crystal  symmetry  system  functional  remark  result  measured
CeIrPt2B  P4mm, tetragonal  -  r2SCAN  -  E_form -0.87 eV atom⁻¹  -
Tl3GaTe4  I-42m, tetragonal  -  r2SCAN+rVV10  -  B0 28 GPa  -
AgSe3I  Pmna, orthorhombic  -  r2SCAN+rVV10  -  average volume per atom 28.5 Å3/atom  volume = 28.29 Å³/atom (diffraction)
CaLu4CoO8  Pmc21  -  r2SCAN+U  -  average volume per atom 12.6 Å3/atom  -
CsRbSe  P4_1, tetragonal  -  r2SCAN+rVV10  -  total magnetic moment per atom 0.00 μB per atom  -
Ti4Fe3Pd  Im-3m, cubic  -  r2SCAN  -  E_form -0.26 eV atom⁻¹  -
CuAlS2  Cmmm, orthorhombic  -  r2SCAN  -  crystallographic density Dx 3.32 g cm⁻³; energy relative to the most stable decomposition products 63 meV per atom; cohesive energy 4.26 eV atom⁻¹  CuAlS2 (chalcopyrite, I-42d): density = 3.47 g/cm³
BaV6O11  P6_3/mmc, hexagonal  -  r2SCAN  -  crystallographic density Dx 5.33 g cm⁻³; energy relative to the most stable decomposition products -4 meV per atom; cohesive energy 6.17 eV atom⁻¹; DOS(EF) 0.36 per eV per atom  -
PaZrAs2  P4/nmm, tetragonal  -  r2SCAN  -  average volume per atom 22.4 Å3/atom  -
SbTeI  C2/m, monoclinic  -  rev-vdW-DF2  -  E_form -0.23 eV atom⁻¹  formation enthalpy = -55.9 kJ/mol, or -0.193 eV per atom (at 298 K, by electromotive force measurements)
ScIrSn  Imm2  -  PBE  -  total magnetic moment per atom 0.00 μB per atom  -
Ca5Mn2AgBi5  C2, monoclinic  -  r2SCAN+rVV10  -  crystallographic density Dx 6.32 g cm⁻³; cohesive energy 3.31 eV atom⁻¹  -
Pb3HgBr6  P-3m1, trigonal  -  HSE06  -  calculated minimum direct energy gap 1.21 eV  -
CuTaO3  C2/m, monoclinic  -  r2SCANh  -  calculated minimum direct energy gap 2.64 eV; calculated electronic band gap Eg with SOC included 2.57 eV; crystallographic density Dx 7.08 g cm⁻³; energy relative to the most stable decomposition products 39 meV per atom  CuTaO3 (R-3c): band gap = 2.23 eV (powder, diffuse reflectance)
Cs3CrO4F  I4/mcm  compare: mixture  RPBE  -  RPBE equilibrium volume 25.88 Å3/atom; energy of formation E_f at the RPBE level -2.086 eV atom⁻¹  -
Pr6O8(O2)  P1  -  r2SCAN  -  average volume per atom 15.7 Å3/atom  -
orthorhombic NdVO3  -  -  a study of an altermagnet's splitting in HSE06 (with r2SCAN+U's k-mesh correction)  from a coarse k-mesh  HSE06 mean altermagnetic band splitting 0.009 eV  -
Cr2Ru2C  P-3m1, trigonal  -  PBE  -  crystallographic density Dx 9.30 g cm⁻³; energy relative to the most stable decomposition products 38 meV per atom; cohesive energy 5.95 eV atom⁻¹; DOS(EF) 0.81 per eV per atom  -
MgGa2Te4  R-3m  -  r2SCAN+rVV10  -  average volume per atom 30.5 Å3/atom  -
ordered RbI0.8Br0.2  Amm2, orthorhombic  -  r2SCAN  -  average volume per atom 52.6 Å3/atom  -
Sn  I4/mmm  -  r2SCAN  -  crystallographic density Dx 5.26 g cm⁻³; energy relative to the most stable decomposition products 83 meV per atom; cohesive energy 3.18 eV atom⁻¹; DOS(EF) 0.02 per eV per atom  Sn (phase not stated): cohesive energy = 301 kJ/mol (atomization enthalpy at 0 K); Sn (white, I41/amd): density = 7.304 g/cm³ (293.15 K)
KIO4  P2/c, monoclinic  -  r2SCAN  -  E_form -0.71 eV atom⁻¹  KIO4 (I41/a): formation enthalpy = -467.23 kJ/mol (298 K)
LiIr2Al  Fm-3m, cubic  -  PBE  -  E_form -0.53 eV atom⁻¹  -
Na2CuO2  Immm, orthorhombic  -  r2SCAN  -  crystallographic density Dx 2.49 g cm⁻³; energy relative to the most stable decomposition products 133 meV per atom; cohesive energy 3.46 eV atom⁻¹  -